First-principles data

We ran PBE on Ni5Te8 (C2/m, No. 12) (same cell size and shape as Ni5Se8) and found that its theoretical band gap is 0.0 eV.
When a 2D sheet of Nb2PdTe6 (strained +0.75% along both in-plane axes) is calculated with PBEsol, the theoretical band gap is 0.0 eV.
We ran MACE-MPA-0 (machine-learned potential) on NiFe3N (Pm-3m, No. 221) (+1.5% [110] uniaxial strain, lateral dimensions fixed) and found that its energy relative to the unstrained cell is 2.319 meV/atom and its uniaxial stress, positive in tension is 4.610 GPa.
When MgSiN2 (P3m1, No. 156) is calculated with PBE+D3 (remark: doubtful: it includes the strain energy of another functional's geometry), the formation energy is -1.0 eV/atom.
In experiments on SrTiO3 (Pm-3m), the electron mass is 1.3 m_e (density-of-states, degenerate n-type, Schottky barrier tunnelling). We ran PBEsol on cubic SrTiO3 (Pm-3m) and found that its electron effective mass is 0.54 m_e.
When ScLuY2O6 (R3, No. 146) (ordered, space group R3, 23% unlike pairs) is calculated with PBE, the formation energy is -3.6 eV/atom.
We ran PET-OMat-S (machine-learned potential) on Ge3Si5 (Cm) (+1.5% uniaxial strain along [100]) and found that its lowest optical phonon at the zone centre (negative if imaginary) is 79.14 cm⁻¹.
Measurements on Au2S (Pn-3m) at ambient pressure find a volume of 21.09 Å³/atom (diffraction). When Au2S (Pn-3m, No. 224) (under an applied pressure of 1.5 GPa) is calculated with PBEsol (remark: doubtful), the volume is 24 Å³/atom.
When Sn3ZnO4 (I4mm, No. 107) is calculated with r2SCAN+rVV10 (remark: without LO-TO splitting), the highest zone-center phonon is 588 cm-1.
When unstrained LaFeO3 (orthorhombic perovskite, Pnma) is measured, the saturation moment per atom is 0.0088 μB (single crystal, in a saturating field, weak ferromagnetic moment of canted antiferromagnet). When LaFeO3 (Pm-3m) (on the lattice of LaAlO3) is calculated with LDA, the magnetic moment is 0.5 μB/atom.
When ordered AlP0.8As0.2 (I-4, No. 82) is calculated with PBEsol, the density is 2.648 g/cm³, the mean distance to the nearest neighbour is 2.377 Å, the lattice constant a is 8.714 Å, the lattice constant c is 5.512 Å and the mean distance from the As site to its 4 nearest neighbours is 2.446 Å.
We ran vdW-DF-cx on cubic PbHfO3 (Pm-3m) (started as Pmmm) and found that its formation energy is -2.8 eV/atom.
In experiments on AlAs (F-43m), the smallest direct gap is 2.95 eV (cubic). We ran HSE06 on AlAs and found that its theoretical smallest direct gap is 2.838 eV.
When Li2Cr3TeO8 (R-3m) is calculated with PBEsol, the volume is 11 Å³/atom.
When ReMoW2S8 (P-6m2, No. 187) (-2% (0001) biaxial strain) is calculated with PBE+D3(BJ), the volume is 17 Å³/atom.
When L1₂-ordered AgPt3 is calculated with PBE, the density of states within about 0.2 eV of the Fermi level is 0.942 states/eV per atom.